Calculated properties

According to r2SCAN, tetragonal Ac2V2O3Te2 (I4/mmm, No. 139) has a net spin moment of 0.00 μB/atom.

According to HSE06, hexagonal LaBr2F (P63/mmc, No. 194) has a theoretical E_g (direct) of 4.94 eV.

According to PBEsol+DMFT at 600 K with a fixed double counting, paramagnetic, monoclinic Ni3V3S8 (Cm, No. 8) (double counting: fixed, kelvin: 600) has a DMFT bandgap E_g in the PM phase of 0.0 eV, a DMFT mass renormalization of 1.9, a γ_DMFT per f.u. of 50.3 mJ/(mol K²), a largest screened local moment along one axis from paramagnetic DMFT of 1.0 μB and a largest instantaneous local magnetic moment along one axis from DMFT of 2.05 μB.

In the lab, NaOH (Cmcm) shows a formation enthalpy of -425 kJ/mol (rhombic, 298 K). In the lab, NaOH (P21/m) shows a volume of 10.98 Å³/atom (diffraction). According to PBEsol, alpha-NaOH (compare: structure) has a volume V from the PBE functional revised for solids (PBEsol) of 10.41 Å³ per atom and a PBEsol formation enthalpy ΔH_f at 0 K of -1.356 eV per atom.

According to r2SCAN, ZrTi2Co4Sn (I4/mmm) has a net spin moment of 0.50 μB/atom.

According to r²SCAN+U, Li3MnFe3O8 (R-3m) has a net spin moment of 0.00 μB/atom.

According to r²SCAN+rVV10, CsMg4As3 (P4/mmm) has a mass per unit volume of 3.56 g cm⁻³ and an atomisation energy per atom of 2.98 eV per atom.

According to r2SCAN, tetragonal BaFeSi2O6 (I4/mmm, No. 139) has a mass per unit volume of 4.04 g cm⁻³, a signed distance to the hull of all other phases (positive above) of 35 meV per atom and an atomisation energy per atom of 6.10 eV per atom.

According to PBE, tetragonal Ti4PtCd (P4/mmm, No. 123) has a mass per unit volume of 7.96 g cm⁻³, a signed distance to the hull of all other phases (positive above) of 91 meV per atom, an atomisation energy per atom of 4.93 eV per atom and a density of states at the Fermi level of 0.78 per eV per atom.

At the r²SCAN+U level, rhombohedral NiMn2ReO6 (R3, No. 146) shows a theoretical E_g (direct) of 0.07 eV.

At the HSE06 level, orthorhombic KCuS (Cmcm, No. 63) shows a theoretical band gap of 2.94 eV.

As measured, HfO2 (phase not stated) has a band gap of 5.68 eV. At the PBE level, HfO2 (I4/mmm) shows a theoretical band gap of 0.00 eV.